DFT results

We ran HSE06+D3(BJ) on triclinic C₁₆H₁₁IO (space group #1) (at a pressure of 2 GPa) and found that its theoretical band gap is 2.6 eV.
We ran r²SCAN+rVV10 on NbSn2SSe5 (space group P3m1) (at 6 GPa) and found that its density of states within about 0.2 eV of the Fermi level is 0.237 states/eV per atom.
When trigonal RbCrTeO₆ (space group #149) (at a pressure of 15 GPa) is calculated with mBJ, the largest spin moment on one atom is 0.926 μB.
We ran GGA-PBEsol on L10 manganese aluminum and found that its density of states within about 0.2 eV of the Fermi level is 0.541 states/eV per atom, its mean Fermi velocity is 4.608 10⁵ m/s, its spin polarisation near the Fermi level is -38.46 %, its shear modulus (Hill average) is 88.87 GPa, its Young's modulus (Hill average) is 221.6 GPa and its elastic constant C11 is 309.1 GPa.
When trigonal Pb₅C₃Ge₂ (space group #156) is calculated with r²SCAN, the formation energy is 1.1 eV per atom.
When WC-type molybdenum monocarbide (sheared by +1.8% between the [0001] and [112̄0] axes) is calculated with TM, the density of states within about 0.2 eV of the Fermi level is 0.208 states/eV per atom, the mean Fermi velocity is 5.593 10⁵ m/s, the energy relative to the unstrained cell is 2.854 meV/atom and the shear stress is 4.929 GPa.
When tetragonal MgSn₄Te₅ (space group #87) is calculated with MACE-MPA-0 (machine-learned potential), the elastic constant C44 is 12.26 GPa, the Poisson's ratio (Hill average) is 0.263, the longitudinal speed of sound in a polycrystal is 3.223 km/s, the transverse speed of sound in a polycrystal is 1.827 km/s and the elastic Debye temperature is 191.0 K.
We ran r²SCAN on monoclinic AlBi₃Mo₄N₁₂ (space group #5) and found that its mean electron effective mass is 0.99 electron masses.
We ran OFR2 on VCrIr6 (space group P4/mmm) and found that its net magnetic moment is 0.2 μB per atom.
We ran r²SCAN on hexagonal titanium mononitride (space group #187) and found that its formation energy is -1.6 eV per atom. In the lab, TiN (rock-salt (B1), Fm-3m) shows a formation enthalpy of -338 kJ/mol (293 K).
When tetragonal ordered Ta₀.₅Nb₀.₅Au₄Ag (space group #123) (uniaxially strained by -0.75% along [001]) is calculated with PET-OMat-S (machine-learned potential), the volume is 18 Å³ per atom.
When rhombohedral In₆AlAs₆P (space group #160) ((0001) plane strained biaxially by -1%) is calculated with PET-MAD-S 1.6 (machine-learned potential), the energy relative to the unstrained cell is 2.096 meV/atom and the mean in-plane stress, positive in tension is -1.248 GPa.
We ran r²SCAN on orthorhombic RuNi₃Ge₂Si₂ (space group #38) (+2% strain along [010], no Poisson relaxation) and found that its density of states within about 0.2 eV of the Fermi level is 0.185 states/eV per atom, its energy relative to the unstrained cell is 3.115 meV/atom and its uniaxial stress, positive in tension is 4.221 GPa.
When MnCo4In3 (space group R-3m) is calculated with GGA-PBEsol, the volume is 14 Å³ per atom.
When trigonal selenium (space group #154) is calculated with PBEsol+SOC, the volume is 24 Å³ per atom. In experiments on Se (P3221), the volume is 27.26 Å³/atom (diffraction).
We ran HSE on Sr3Al3Si2VO14 (space group P321) and found that its theoretical band gap is 3.5 eV.